Within r2SCAN+D4, Br1 O2 Ta1 [Cmcm, orthorhombic] (remark: without LO-TO splitting) is found to have an ω_max(Γ) of 849 cm⁻¹.
Within r2SCAN meta-GGA, defect chalcopyrite HgGa2S4 (remark: without LO-TO splitting) is found to have an ω_max(Γ) of 363 cm⁻¹.
Within r2SCAN+rVV10, Hf2Cl7 [C2] (remark: without LO-TO splitting) is found to have an ω_max(Γ) of 370 cm⁻¹.
F6 Hf1 Li2 [P-31m, trigonal] was studied in r2SCAN meta-GGA (remark: without LO-TO splitting), where its ω_max(Γ) equals 590 cm⁻¹.
Within r2SCAN meta-GGA, PrGaO3 [Pnma] (remark: without LO-TO splitting) is found to have an ω_max(Γ) of 701 cm⁻¹.
Ba1 N2 Ti1 [P4/nmm, tetragonal] was studied in r2SCAN+rVV10 (remark: without LO-TO splitting), where its ω_max(Γ) equals 801 cm⁻¹.
Within r2SCAN meta-GGA, tetragonal perovskite KCdF3 (remark: without LO-TO splitting) is found to have an ω_max(Γ) of 461 cm⁻¹.
Br1 Cl3 Cs2 Ge1 [Aem2, orthorhombic] was studied in r2SCAN+rVV10 (remark: without LO-TO splitting), where its ω_max(Γ) equals 245 cm⁻¹.
Within r2SCAN+rVV10, Al1 C2 O3 [C2/m, monoclinic] (remark: without LO-TO splitting) is found to have an ω_max(Γ) of 1833 cm⁻¹.
Within r2SCAN meta-GGA, NaIOF4 [I4] (remark: without LO-TO splitting) is found to have an ω_max(Γ) of 948 cm⁻¹.
Mg2Os(CN)6 [Immm] was studied in r2SCAN+rVV10 (remark: without LO-TO splitting), where its ω_max(Γ) equals 2238 cm⁻¹.
Be7 N6 Si1 [Pc, monoclinic] was studied in r2SCAN meta-GGA (remark: without LO-TO splitting), where its ω_max(Γ) equals 1076 cm⁻¹.
Within r2SCAN meta-GGA, α-B2O3 [P3121, trigonal] (remark: without LO-TO splitting) is found to have an ω_max(Γ) of 1476 cm⁻¹.
Within r2SCAN meta-GGA, Ba2LuTaO6 [Fm-3m] (remark: without LO-TO splitting) is found to have an ω_max(Γ) of 825 cm⁻¹.
Within r2SCAN meta-GGA, Br2 Hf1 I4 Rb2 [I4/mmm, tetragonal] (remark: without LO-TO splitting) is found to have an ω_max(Γ) of 206 cm⁻¹.
Within r2SCAN meta-GGA, O9 P2 Si2 [I4/m, tetragonal] (remark: without LO-TO splitting) is found to have an ω_max(Γ) of 1284 cm⁻¹.
Ga2 S3 [Imm2, orthorhombic] was studied in r2SCAN meta-GGA (remark: without LO-TO splitting), where its ω_max(Γ) equals 406 cm⁻¹. Experimentally, Ga2 S3 (Cc) has a highest zone-centre phonon of 411 cm⁻¹ (powder, infrared spectroscopy).
Within r2SCAN+rVV10, As2 La3 N3 O8 [P1, triclinic] (remark: without LO-TO splitting) is found to have an ω_max(Γ) of 2155 cm⁻¹.
Within r2SCAN+rVV10, CsLuS2 [R-3m] (remark: without LO-TO splitting) is found to have an ω_max(Γ) of 289 cm⁻¹.
Br4 Cl1 O3 Y1 [Pc, monoclinic] was studied in r2SCAN+rVV10 (remark: without LO-TO splitting), where its ω_max(Γ) equals 817 cm⁻¹.
Within r2SCAN meta-GGA, In1 N4 Nb1 Ti1 [Ima2, orthorhombic] (remark: without LO-TO splitting) is found to have an ω_max(Γ) of 823 cm⁻¹.
H3 O9 P3 Sc2 [P63/m, hexagonal] was studied in r2SCAN meta-GGA (remark: without LO-TO splitting), where its ω_max(Γ) equals 2507 cm⁻¹.
alpha-quartz BeF2 was studied in r2SCAN+rVV10 (remark: without LO-TO splitting), where its ω_max(Γ) equals 883 cm⁻¹.
Lu1 O2 Rb1 [I-42d, tetragonal] was studied in r2SCAN meta-GGA (remark: without LO-TO splitting), where its ω_max(Γ) equals 695 cm⁻¹.